First-principles data

At the the RPA on the volume (on r²SCAN's orbitals) level, MgCN2 [R-3m, no. 166] shows a V0 (RPA) of 10.85 Å3/atom.
At the the RPA on the volume (on r²SCAN's orbitals) level, quartz-type BPO4 shows a V0 (RPA) of 9.42 Å3/atom. Experimentally, it has a volume of 9.48 Å³/atom (diffraction).
At the the RPA on the volume (on r²SCAN's orbitals) level, Th3Pd2Ge4 [C2/m, no. 12] shows a V0 (RPA) of 21.53 Å3/atom.
According to the RPA on the volume (on PBEsol's orbitals), NaAu3O4 [C2/m] has a V0 (RPA) of 15.20 Å3/atom.
According to the RPA on the volume (on r²SCAN's orbitals), 2H-BaNiO3 [P63/mmc] has a V0 (RPA) of 13.21 Å3/atom. Experiment gives it a volume of 13.20 Å³/atom (diffraction).
At the the RPA on the volume (on r²SCAN's orbitals) level, monoclinic YO(OH) shows a V0 (RPA) of 11.01 Å3/atom.
At the the RPA on the volume (on r²SCAN's orbitals) level, Sr2Al2SiO7 [P21, no. 4] shows a V0 (RPA) of 13.53 Å3/atom.
At the the RPA on the volume (on r²SCAN's orbitals) level, KSbTeO6 [P-31c, no. 163] shows a V0 (RPA) of 15.60 Å3/atom.